{"formula": "GaIn3PSb3", "sg": "Pmm2, #25", "case": "+1.5% biaxial strain in the (001) plane", "xc": "DFT-PBEsol", "cell volume per atom [Å³/atom]": 31.1}
{"formula": "CoFeNi", "sg": "P3m1, #156", "case": "+1% biaxial strain in the (0001) plane", "xc": "PET-OMat-S (machine-learned potential)", "cell volume per atom [Å³/atom]": 11.2}
{"formula": "FePd3", "sg": "P4/mmm, #123", "xc": "PET-OMat-S (machine-learned potential)", "remark": "not the ground state", "cell volume per atom [Å³/atom]": 14.6}
{"formula": "S5V2", "sg": "Pmmn, #59", "xc": "DFT-PBE", "cell volume per atom [Å³/atom]": 28.5}
{"formula": "RbGeBrI2", "sg": "Cm", "case": "+2.4% uniaxial strain along [001]", "xc": "DFT-PBE", "cell volume per atom [Å³/atom]": 45.4}
{"formula": "K2O6WZr", "sg": "P4/mmm, #123", "case": "at 9 GPa", "xc": "DFT-PBEsol", "cell volume per atom [Å³/atom]": 12.6}
{"formula": "SnCdSTe", "sg": "Pmn21", "xc": "DFT (LDA)", "cell volume per atom [Å³/atom]": 28.5}
{"formula": "hcp Co", "sg": "P63/mmc", "case": "-0.8% biaxial strain in the (0001) plane", "xc": "DFT-PBE", "cell volume per atom [Å³/atom]": 10.7, "measured": "unstrained Co (P63/mmc): volume 11.08 Å³/atom (diffraction)"}
{"formula": "Mg5Se6Te2Zn3", "sg": "P1, #1", "case": "P1 order with 54% unlike pairs", "xc": "DFT (LDA)", "cell volume per atom [Å³/atom]": 25.5}
{"formula": "GaAl2N3", "sg": "I-4m2", "xc": "PBE+D3(BJ)", "cell volume per atom [Å³/atom]": 11.0}
{"formula": "CoFe3", "sg": "Cmmm, #65", "case": "+3% uniaxial strain along [010]", "xc": "DFT-PBE", "cell volume per atom [Å³/atom]": 11.7}
{"formula": "ZrSiO4", "sg": "Cmmm", "xc": "DFT (LDA)", "cell volume per atom [Å³/atom]": 10.1, "measured": "ZrSiO4 (I41/amd): volume 10.90 Å³/atom (diffraction)"}
{"formula": "PdCoOS", "sg": "R3m", "xc": "PET-OMat-S (machine-learned potential)", "cell volume per atom [Å³/atom]": 13.2}
{"formula": "AsIn6P5", "sg": "C222, #21", "xc": "DFT (r2SCAN)", "cell volume per atom [Å³/atom]": 26.2}
{"formula": "C2SiV", "sg": "P3m1, #156", "case": "-1.6% biaxial strain in the (0001) plane", "xc": "PET-OMAD-S (machine-learned potential)", "cell volume per atom [Å³/atom]": 10.6}
{"formula": "O4SiSn", "sg": "P2, #3", "xc": "DFT-PBEsol", "cell volume per atom [Å³/atom]": 17.4}
{"formula": "Cd2HgS3", "sg": "I-4m2", "xc": "Stillinger-Weber (force field)", "cell volume per atom [Å³/atom]": 24.9}
{"formula": "ZrNbC2", "sg": "P4/mmm", "xc": "DFT-PBE", "cell volume per atom [Å³/atom]": 12.0}
{"formula": "N6TaW4Zr", "sg": "P3m1, #156", "case": "+1% biaxial strain in the (0001) plane", "xc": "DFT-PBEsol", "cell volume per atom [Å³/atom]": 10.5}
{"formula": "In5AlN6", "sg": "R3", "xc": "DFT (r2SCAN)", "cell volume per atom [Å³/atom]": 14.6}
{"formula": "AuCo7In4", "sg": "P-6m2, #187", "case": "at 8 GPa", "xc": "SevenNet-l3i5 (machine-learned potential)", "cell volume per atom [Å³/atom]": 14.1}
{"formula": "Sc3Al2N5", "sg": "I4/mmm", "xc": "DFT-PBEsol", "cell volume per atom [Å³/atom]": 10.2}
{"formula": "monoclinic P2W", "case": "-1.2% uniaxial strain along [001]", "xc": "DFT (LDA)", "cell volume per atom [Å³/atom]": 14.2, "measured": "unstrained P2W (C2/m): volume 14.60 Å³/atom (diffraction)"}
{"formula": "CGe4Si4Sn", "sg": "Cm, #8", "xc": "DFT-PBEsol", "cell volume per atom [Å³/atom]": 19.7}
{"formula": "FeF3", "sg": "Pm-3m", "case": "-0.8% biaxial strain in the (001) plane", "xc": "PET-OMat-S (machine-learned potential)", "cell volume per atom [Å³/atom]": 14.7, "measured": "unstrained FeF3 (R-3c): volume 12.98 Å³/atom (diffraction)"}
{"formula": "Ag3Ni", "sg": "Cmmm, #65", "xc": "PET-OMat-S (machine-learned potential)", "cell volume per atom [Å³/atom]": 16.0}
{"formula": "CdH2Li", "sg": "P4/mmm, #123", "case": "at 10 GPa", "xc": "r2SCAN+D3(BJ)", "cell volume per atom [Å³/atom]": 9.9}
{"formula": "O2SrZn", "sg": "Pnma, #62", "xc": "rigid-ion Morse (force field)", "cell volume per atom [Å³/atom]": 13.9, "measured": "volume 13.90 Å³/atom (diffraction)"}
{"formula": "B2 AlCo", "xc": "DFT-PBE", "cell volume per atom [Å³/atom]": 11.7}
{"formula": "AuCdIn8", "sg": "C222", "xc": "DFT-PBEsol", "cell volume per atom [Å³/atom]": 25.1}
{"formula": "α-PbO2-type O2Sn", "sg": "Pbcn, #60", "xc": "LDA+U", "cell volume per atom [Å³/atom]": 11.9, "measured": "O2Sn (P42/mnm): volume 11.91 Å³/atom (diffraction)"}
{"formula": "cubic HfO3Sr", "sg": "Pm-3m, #221", "xc": "SevenNet-0 (machine-learned potential)", "cell volume per atom [Å³/atom]": 14.2}